Calculated properties

Sr$_3$GeO [Imma]; HSE06 + SOC; undoped thermopower S at 300 K with relaxation time inversely proportional to the DOS: 334 uV/K; undoped thermopower S at 600 K with relaxation time inversely proportional to the DOS: 102 uV/K; undoped thermopower S at 900 K with relaxation time inversely proportional to the DOS: 24 uV/K
Fe$_8$Al [I4/mmm]; PBEsol; a-axis resistivity at 300 K: 21 μΩ cm; resistivity parallel to c at 300 K: 18 μΩ cm
Ba$_2$CuO$_4$ [I4/mmm]; r2SCAN (remark: without LO-TO splitting); highest optical phonon frequency at Γ: 468 1/cm
CuCoP$_2$O$_7$ [P1]; r2SCAN+U and HSE06; static k value: 10.3
tin(II) sulfate [P$\bar{1}$], n-type conduction; HSE06 + SOC; Seebeck coefficient S at T = 600 K and doping concentration 1e+18 cm⁻³: -618 uV/K; Seebeck coefficient S at T = 600 K and doping concentration 1e+19 cm⁻³: -421 uV/K; Seebeck coefficient S at T = 600 K and doping concentration 1e+20 cm⁻³: -232 uV/K; Seebeck coefficient S at T = 600 K and doping concentration 1e+21 cm⁻³: -98 uV/K
barium aluminum niobate [Fm$\bar{3}$m]; r2SCAN; electronic contribution to the dielectric constant: 4.53; ε$_{ion}$: 23.5; refractive index n: 2.13; birefringence magnitude: 0.000; below-bandgap Fresnel reflectance: 0.130; electronic part of the polarisability (α$_{el}$): 16.4 Å³ per formula unit
A-site-ordered spinel CuInCr$_4$S$_8$; r2SCAN and PBEsol+U; static k value: 13.0
Cu$_2$MgSiSeS$_3$ [Cm]; r2SCAN; frequency of the most intense IR-active phonon: 494 1/cm; highest infrared intensity among the vibrational modes: 646 km/mol; combined IR intensity of all vibrational modes: 2452 km/mol; highest polar longitudinal optical phonon frequency: 527 1/cm
BaPdSi$_3$ [I4mm]; r2SCAN; phonon cut-off frequency ν$_{max}$: 336 1/cm; average phonon wavenumber: 185 1/cm; Debye temperature from the mean phonon frequency: 354 K; max. phononic bandgap width: 10 1/cm; zero-point vibrational energy: 34.4 meV atom⁻¹; specific heat capacity at constant volume c$_V$ (T = 298 K): 0.352 kJ/(kg K) [measured: Debye temperature 344 K (polycrystal, calorimetric, low-temperature heat capacity)]
SrIn$_2$As$_2$ [P6$_3$/mmc]; r2SCAN+rVV10 (remark: may be too low, without LO-TO splitting); phonon cut-off frequency ν$_{max}$: 217 1/cm
wurtz-stannite Cu$_2$HgSiS$_4$; r2SCAN; lattice dilation term of the bandgap temperature coefficient at 300 K: -0.10 meV/K; ΔE$_g$ from zero-point lattice expansion: -23 meV; thermal expansion contribution to the band gap renormalization at 300 K (including zero-point expansion): -42 meV
Ca2CuCoN2 [Pmmm], at 600 K; r2SCAN; phonon frequency below which 50% of the heat is carried for a grain size of 100 nm: 137 1/cm; phonon frequency below which 90% of the heat is carried for a grain size of 100 nm: 300 1/cm